Simulation summary

We ran DFT (r2SCAN) on ScRuGe (scandium ruthenium germanide) [P6̄2m] and found that its RMS Fermi velocity v_F,rms is 4.18 10⁵ m/s.
When AsF₃ [Pna2₁] is calculated with DFT (r2SCAN), the density ρ is 3.26 g/cm^3, the signed distance to the hull of all other phases (positive above) is 6 meV atom⁻¹ and the cohesive energy per atom is 3.64 eV/atom.
When BaCs₂SiO₄ [P2₁/m] is calculated with DFT (r2SCAN), the E_f is -2.63 eV/atom.
When Na₃Sc₇S₁₂ (sodium scandium sulfide) [C2/m] is calculated with DFT (r2SCAN), the volume per atom is 20.8 Å³ per atom.
When LiAuGe (lithium gold germanide) [F4̄3m] is calculated with PBEsol with the coupling to phonons, the linear specific heat coefficient is 4.90 mJ/(mol K²).
When PbGeS₃ [Cc] is calculated with DFT (r2SCAN), the magnetization M is 0.00 μ_B/atom.
We ran r2SCAN+rVV10 on ThBiAs (thorium bismuth arsenide) [I4/mmm] and found that its magnetization M is 0.00 μ_B/atom.
We ran r2SCAN+rVV10 on TlCu₂S₂ (thallium copper sulfide) [I4/mmm] and found that its minimum ħω_p over polarizations is 1.95 eV, its solar-weighted absorptance of a planar surface is 64 %, its plasmonic FOM (−Re ε/Im ε) at 1064 nm is 1.50, its spectral reflectance at 1064 nm is 53 %, its visible light transmission (VLT) at 10 nm film thickness is 54 % and its ΔR between polarizations at 1064 nm is 71 points.
We ran hybrid DFT (HSE06) on NbHTe₂ [R3m] and found that its calculated bandgap is 1.52 eV.
We ran vdW-DF-cx on CaPb₂Cl₆ (calcium lead chloride) [P6̄2m] and found that its magnetization M is 0.00 μ_B/atom.
We ran DFT (PBE) on BaHf₃P₄ (barium hafnium phosphide) [R3̄m] and found that its density ρ is 7.91 g/cm^3, its signed distance to the hull of all other phases (positive above) is 48 meV atom⁻¹, its cohesive energy per atom is 5.58 eV/atom and its N(E_F) is 0.27 per eV per atom.
We ran DFT (r2SCAN) on PdPtS₂ (palladium platinum sulfide) [Pmmm] and found that its density ρ is 8.08 g/cm^3, its signed distance to the hull of all other phases (positive above) is 3 meV atom⁻¹ and its cohesive energy per atom is 4.43 eV/atom.
We ran r2SCAN, from the Fermi surface on KMnSe2 [I-4m2] and found that its mean plasma energy ħω_p is 2.41 eV.
We ran r2SCAN+rVV10 on BeGa₂Te₄ (beryllium gallium telluride) [I4̄] and found that its frequency of the lowest Γ-point optical mode is 68 cm^-1, its highest Γ-point phonon frequency including LO–TO splitting is 462 cm^-1 and its Pekar factor 1/ε_∞ − 1/ε_0 is 0.0226.
We ran DFT (r2SCAN) on Ag3Sn [P63/mmc] and found that its B_0 is 89 GPa.
When Li₂Be₃Te₄ (lithium beryllium telluride) [P4̄m2] is calculated with r2SCAN+rVV10, the volume per atom is 22.1 Å³ per atom.
We ran DFT (r2SCAN) on Na5Ir2(HF2)F10 [C2] (no spin) and found that its density ρ is 4.62 g/cm^3 and its cohesive energy per atom is 3.91 eV/atom.
When ZnNa₂GeO₄ [Pc] is calculated with DD-r2SCANH with spin-orbit coupling, the DD-r²SCANH direct–fundamental gap difference E_g,dir − E_g is 0.03 eV.
When RbKTa₂O₆ (rubidium potassium tantalum oxide) [P4/mmm] is calculated with DFT (r2SCAN), the E_f is -2.88 eV/atom.
We ran DFT (r2SCAN) on CaNiCuP₂ (calcium nickel copper phosphide) [I4̄m2] and found that its ρ(300 K) for 8 nm × 8 nm wire from r2SCAN is 31.7 μΩ-cm.
When the Ta-Ru-Pt compound Ta₃Ru₂Pt [Pmma] is calculated with DFT (r2SCAN), the density ρ is 16.26 g/cm^3, the signed distance to the hull of all other phases (positive above) is 96 meV atom⁻¹, the cohesive energy per atom is 7.44 eV/atom and the N(E_F) is 0.72 per eV per atom.
We ran DFT (r2SCAN) on CaB2O3F2 [C2] and found that its density ρ is 3.23 g/cm^3, its signed distance to the hull of all other phases (positive above) is 92 meV atom⁻¹ and its cohesive energy per atom is 6.19 eV/atom.
When LaCuSi (lanthanum copper silicide) [P6₃/mmc] is calculated with PBEsol, Reuss's bound at 300 K, the PBEsol Reuss bulk modulus K_R at 300 K is 84.9 GPa.
When RbLaCd3Se5 [P3m1] is calculated with r2SCAN+rVV10, the calculated bandgap is 1.61 eV.
When In₃ZrSiTe [P4/nmm] is calculated with DFT (r2SCAN), the density ρ is 6.72 g/cm^3, the cohesive energy per atom is 3.72 eV/atom and the N(E_F) is 0.33 per eV per atom.
When SrO2 [I4/mmm] is calculated with DFT (r2SCAN) (remark: without LO-TO splitting), the highest phonon wavenumber at q = 0 (without LO–TO splitting) is 928 cm^-1. In the lab, it shows a highest zone-centre phonon of 865 cm⁻¹ (powder, Raman).
When HfTaB₃ (hafnium tantalum boride) [Cmcm] is calculated with DFT (PBEsol), the E_f is -0.32 eV/atom.
We ran DFT (r2SCAN) on Y₂Ti₃MoO₁₂ (yttrium titanium molybdenum oxide) [P1̄] and found that its low-frequency dielectric constant is 54.0.
When Hg3GeF6 [R-3m] is calculated with DFT (r2SCAN), the E_f is -1.87 eV/atom.
We ran DFT (r2SCAN) on ScTlOF₂ [P4/mmm] and found that its volume per atom is 14.7 Å³ per atom.
When SrLuRuH₅ (strontium lutetium ruthenium hydride) [Imm2] is calculated with DFT (r2SCAN), the volume per atom is 11.7 Å³ per atom.
We ran r2SCAN+rVV10 on Cs₂SeF₆ [Fm3̄m] and found that its E_f is -2.44 eV/atom.